Computed values

Formula  Space group  System  Method  Remark  Result  experiment
Pd2CuIn  P4/mmm  on the lattice of Ag2CuIn  PBEsol  doubtful  mean magnitude of the group velocity on the Fermi surface 4.562 10⁵ m/s  -
AgAuIn2  P4/mmm  at 10 GPa  r2SCAN-L  doubtful  mean magnitude of the group velocity on the Fermi surface 10.37 10⁵ m/s  -
Pd2Ta  Immm  +3.6% biaxial strain in the (001) plane, other dimensions held  optPBE-vdW  -  mean magnitude of the group velocity on the Fermi surface 4.645 10⁵ m/s; strain energy 53.95 meV atom⁻¹; average in-plane normal stress (+ tensile, − compressive) 13.72 GPa  -
AgLaNaY  P4mm  -  LDA  doubtful  mean magnitude of the group velocity on the Fermi surface 2.716 10⁵ m/s  -
Mo2RuTi  F-43m  at 9 GPa  MS2  -  mean magnitude of the group velocity on the Fermi surface 3.378 10⁵ m/s  -
Ca3Zn  Pm-3m  -  PBEsol+D3(BJ)  doubtful  mean magnitude of the group velocity on the Fermi surface 2.349 10⁵ m/s  -
MoRuTaV  F-43m  -  SCAN  doubtful  mean magnitude of the group velocity on the Fermi surface 3.406 10⁵ m/s  -
WCo2Cu  I4/mmm  -  HISS  -  mean magnitude of the group velocity on the Fermi surface 5.935 10⁵ m/s  -
hcp rhodium  P6_3/mmc  at 4 GPa  r2SCAN+rVV10  doubtful  mean magnitude of the group velocity on the Fermi surface 4.045 10⁵ m/s  -
Ga2SbSe  P4/mmm  -  HSE06  doubtful  mean magnitude of the group velocity on the Fermi surface 10.70 10⁵ m/s  -
Ga2SrY  Amm2  -  MS2  -  mean magnitude of the group velocity on the Fermi surface 2.778 10⁵ m/s  -
Ba2CuIr  R3m  -  HSE03+SOC  doubtful  mean magnitude of the group velocity on the Fermi surface 2.393 10⁵ m/s  -
AgCdSn  I4mm  -  r2SCAN+SOC  doubtful  mean magnitude of the group velocity on the Fermi surface 10.87 10⁵ m/s  -
NiAs-type ScTe  P63/mmc  +3% uniaxial strain along [11-20], other dimensions held  TM  doubtful  mean magnitude of the group velocity on the Fermi surface 3.036 10⁵ m/s  -
ScAgZnAl  F-43m  -  r²SCAN  -  mean magnitude of the group velocity on the Fermi surface 8.504 10⁵ m/s  -
BaCuIrNi  R3m  -0.8% biaxial strain in the (0001) plane  HSE06  doubtful  mean magnitude of the group velocity on the Fermi surface 5.704 10⁵ m/s  -
Pt2InZn  Pmmm  -  MS0  doubtful  mean magnitude of the group velocity on the Fermi surface 9.676 10⁵ m/s  -
In  Cmcm  -  MS2  doubtful  mean magnitude of the group velocity on the Fermi surface 14.23 10⁵ m/s  -
PRu2Si  P4/mmm  -  vdW-DF2  doubtful  mean magnitude of the group velocity on the Fermi surface 5.007 10⁵ m/s  -
Ir2LiZr  P4/mmm  -  r²SCAN  doubtful  mean magnitude of the group velocity on the Fermi surface 4.930 10⁵ m/s  -
Ba3La  Cmmm  -  MS1  doubtful  mean magnitude of the group velocity on the Fermi surface 2.396 10⁵ m/s  -
Mg2PdZr  P4/mmm  -  r²SCAN  doubtful  mean magnitude of the group velocity on the Fermi surface 3.446 10⁵ m/s  -
LaYSn2  P4/mmm  -  LDA  doubtful  mean magnitude of the group velocity on the Fermi surface 2.912 10⁵ m/s  -
In2TiZn  P4/mmm  on the lattice of ScZnIn2  rMS-RPBEl  doubtful  mean magnitude of the group velocity on the Fermi surface 5.403 10⁵ m/s  -
Sr2RhAg  P4/mmm  -  HSE06  -  mean magnitude of the group velocity on the Fermi surface 7.611 10⁵ m/s; shear modulus (VRH average) 15.37 GPa; VRH Young's modulus 40.64 GPa; elastic tensor component C11 54.51 GPa; elastic tensor component C12 33.14 GPa; elastic tensor component C13 27.95 GPa  -
L12 AgPt3  -  -  WC  -  mean magnitude of the group velocity on the Fermi surface 4.218 10⁵ m/s  -
Rh3Ru  Pmmm  -  LDA  doubtful  mean magnitude of the group velocity on the Fermi surface 4.607 10⁵ m/s  -
Au3Ir  Pm-3m  on the lattice of IrPd3  HSE06  -  mean magnitude of the group velocity on the Fermi surface 6.220 10⁵ m/s  -
B19 AuTi  -  +1% biaxial strain in the (001) plane  r2SCAN+rVV10  -  mean magnitude of the group velocity on the Fermi surface 3.639 10⁵ m/s; near-E_F spin polarization 11.61 %; largest atomic spin magnetic moment 0.985 μB; strain energy 2.476 meV atom⁻¹; average in-plane normal stress (+ tensile, − compressive) 2.212 GPa  unstrained AuTi (orthorhombic Pmma): ordered moment = 0.15 μB (for Ti, neutron diffraction)
RbCoSe2  I-4m2  -  WC  doubtful  mean magnitude of the group velocity on the Fermi surface 3.027 10⁵ m/s  -
Sc2VZn  P4/mmm  on the lattice of Sc2NbZn  optB86b-vdW  doubtful  mean magnitude of the group velocity on the Fermi surface 2.169 10⁵ m/s  -
Au2BaY  P4/mmm  -  LDA+SOC  -  mean magnitude of the group velocity on the Fermi surface 4.405 10⁵ m/s  -